DFT results

crystal; space group; functional; result; measured
hexagonal Sc3In; P63/mmc; r2SCAN+rVV10; spin contribution to the Sc magnetic moment 0.46 Bohr magnetons; ordered moment 0.066 μB (for Sc, magnetisation)
ScNi2; No. 227; HSEsol; "spin contribution to the Sc magnetic moment 0.20 Bohr magnetons; spin contribution to the Ni magnetic moment 0.20 Bohr magnetons"; -